Comparing methods with experiment: lattice constant c

V2H (I41/amd): calculated: DFT-PBEsol 6.614 Å; DFT-PBE 6.694 Å; DFT-r2SCAN 6.668 Å | measured: 6.619 Å (β1, tetragonal)
LiYMo3O8 (P3m1): calculated: DFT-HSE06 5.178 Å; DFT-r2SCAN 5.183 Å | measured: 5.153 Å (hexagonal layered Mo3O8 type, powder XRD)
In6TeO12 (R-3): calculated: DFT-r2SCAN 9.033 Å; DFT-PBEsol 9.042 Å | measured: 8.994 Å (powder, cell quoted from ICSD 245526)
YAsO4 (I41/amd): calculated: DFT-PBEsol 9.842 Å | measured: 6.23 Å (ZrSiO4 type); 6.282 Å (tetragonal); 6.28 Å (H0_3 type)